First-principles data

r2SCAN+U run on Cu3 F12 Hg1 Rb4 [Im-3m] finished: net magnetic moment = 0.05 μB per atom
r²SCAN run on La1 Mg1 Rh2 [P4/mmm] finished: absorption of a small sphere in water (400 to 700 nm) = 14 μm²/μm³, absorption of a small sphere in water (700 to 1350 nm) = 4.8 μm²/μm³
r²SCAN run on Ag1 Al4 La5 [P4/mmm] finished: states at the Fermi level = 0.50 per eV per atom
r2SCAN+U run on MnGaIrO6 [C2/c] finished: sizes of spin moments (with spin-orbit coupling, Mn) = 3.32 μB, sizes of spin moments (with spin-orbit coupling, Ir) = 0.79 μB
r²SCAN run on Nb3 Se5 [P1] finished: electrons per atom (filled shells, Nb 4d) = 4.2, band centre from the Fermi level (filled shells, Nb 4d) = -3.25 eV, electrons per atom (filled shells, Se 4p) = 4.3, band centre from the Fermi level (filled shells, Se 4p) = -4.03 eV
r²SCAN run on F9 K3 Pd1 Zn2 [P-3m1] finished: hole mass (in the ab plane) = 2.2 m_e
r²SCAN run on In1 Mg2 Rh4 Sc1 [P4/mmm] finished: formation energy = -0.73 eV per atom
r²SCAN run on In1 Ir2 Sn3 Sr2 [Cm] finished: permittivity at 633 nm (ε1) = -0.69, permittivity at 633 nm (ε2) = 13
HSE run on AgNiPtO4 [Imma] finished: sizes of the largest moments within atomic spheres (Ni) = 1.27 μB, sizes of the largest moments within atomic spheres (O) = 0.13 μB
r2SCAN+rVV10 run on Ba1 Cd2 P2 [P-3m1] finished: electrons per atom (filled shells, Ba 5p) = 6.0, band centre from the valence band top (filled shells, Ba 5p) = -13.15 eV, electrons per atom (filled shells, Cd 4d) = 10, band centre from the valence band top (filled shells, Cd 4d) = -8.62 eV, electrons per atom (filled shells, P 3p) = 4.8, band centre from the valence band top (filled shells, P 3p) = -2.11 eV
r2SCAN+rVV10 run on C23H18Ag2N12 [P1] finished: elastic constant (C44) = 3.4 GPa, elastic constant (C55) = 5.6 GPa, elastic constant (C66) = 5.9 GPa, elastic constant (C14) = -0.7 GPa, elastic constant (C15) = 3.6 GPa, elastic constant (C16) = -0.6 GPa
r2SCAN+rVV10 run on Ba2 Bi3 La4 N2 [I4/mmm] finished: unscreened plasma energy of free electrons = 1.68 eV, least unscreened plasma energy over polarisations = 0.34 eV, lowest plasmon = 10.40 eV, sunlight absorbed by an opaque piece = 67 %, daylight through a 10 nm film = 46 %, width of hyperbolic range = 0.17 eV
HSE run on B1 Ca1 F5 [C2/c] finished: calculated least direct gap = 9.01 eV, calculated band gap with spin-orbit coupling = 9.00 eV
r²SCAN run on Y6Co2Al [Immm] finished: elastic constant (C11) = 95.6 GPa, elastic constant (C12) = 30.0 GPa, elastic constant (C13) = 36.9 GPa, elastic constant (C22) = 87.5 GPa, elastic constant (C23) = 34.2 GPa, elastic constant (C33) = 95.7 GPa
r²SCAN run on P1 Pt6 Si1 Sr2 [R-3m] finished: permittivity at 633 nm (ε1) = 3.5, permittivity at 633 nm (ε2) = 17
r2SCAN+U run on VH2P3O10 [P21/c] finished: formation energy = -2.23 eV per atom
HSE run on C1 F2 Ho1 Tb1 [P3m1] (remark: 4f levels left out) finished: calculated least direct gap = 2.06 eV
r²SCAN run on Ag1 Ti1 Zr2 [P4/mmm] finished: width of hyperbolic range = 0.00 eV, mean interband ε2 from 800 to 2500 nm = 46
r2SCAN+rVV10 run on C21H28N2O6 [P1] finished: mean electron effective mass = 39.00 electron masses
r²SCAN run on Y6P3TeSe2 [C2/m] finished: resistivity times mean free path along worst axis = 34.5 ×10⁻¹⁶ Ω m²
r²SCAN run on Ge3 Ir4 Sr2 Zn1 [P-4m2] finished: reflectance (450 nm) = 55 %, reflectance (550 nm) = 54 %, reflectance (633 nm) = 53 %, reflectance (650 nm) = 53 %
r2SCAN+rVV10 run on C7H5Cl2NO [P-1] finished: volume = 11.4 Å³ per atom
r2SCAN+rVV10 run on Br8 Ca2 Na1 Sb1 [P2/m] finished: volume = 31.7 Å³ per atom
r2SCAN+rVV10 run on Pr1 Rb3 Tb2 Te6 [C2/m] finished: electrons per atom (filled shells, Te 5p) = 4.8, band centre from the valence band top (filled shells, Te 5p) = -1.60 eV
r²SCAN run on Ca1 Cu1 Gd1 S1 Se2 [Cmcm] finished: electrons per atom (filled shells, Gd 5d) = 2.0, electrons per atom (filled shells, Gd 4f) = 7.1, band centre from the valence band top (filled shells, Gd 4f) = -4.88 eV, electrons per atom (filled shells, Cu 3d) = 9.7, band centre from the valence band top (filled shells, Cu 3d) = -1.98 eV, electrons per atom (filled shells, Se 4p) = 4.9
r²SCAN run on Co1 N2 Sr2 [C2/m] finished: hole mass (along b) = 2.0 m_e, hole mass (at 14° from the normal to the ab plane) = 7.0 m_e, hole mass (at 14° from a) = 25 m_e
r2SCAN+rVV10 run on C8H12N2NiO4S [Pmc21] finished: electrons per atom (filled shells, N 2p) = 4.1, band centre from the valence band top (filled shells, N 2p) = -5.49 eV, electrons per atom (filled shells, H 1s) = 0.6, band centre from the valence band top (filled shells, H 1s) = -5.77 eV, electrons per atom (filled shells, Ni 3d) = 8.3, band centre from the valence band top (filled shells, Ni 3d) = -1.33 eV
HSE run on spinel Y2ZnSe4 finished: calculated least direct gap = 1.06 eV, calculated band gap with spin-orbit coupling = 0.91 eV, calculated least direct gap with spin-orbit coupling = 0.91 eV
r²SCAN run on Mg1 Si1 Y1 [P-62m] finished: colour CIELAB (L*) = 76, colour CIELAB (a*) = -1, colour CIELAB (b*) = -2, colour CIELAB (C*) = 3
r²SCAN run on Nd2V2O4(SeO3)4·H2O [C2/c] finished: volume = 13.3 Å³ per atom [lab value: volume 13.22 Å³/atom (293 K, diffraction)]
r2SCAN shifted to the HSE06 gap run on LaVN3 [P1] finished: refractive index at long wavelengths = 3.06, electronic permittivity = 9.35, refractive index at 589 nm = 3.72, birefringence at long wavelengths = 0.248, birefringence at 589 nm = 0.769, onset of direct absorption at 1 per μm = 2.02 eV
r²SCAN run on Ca1 F1 K1 Nb2 O6 [Imma] finished: mean Bader charge (K) = 0.86 e, mean Bader charge (Ca) = 1.67 e, mean Bader charge (Nb) = 2.92 e, mean Bader charge (O) = -1.26 e, mean Bader charge (F) = -0.83 e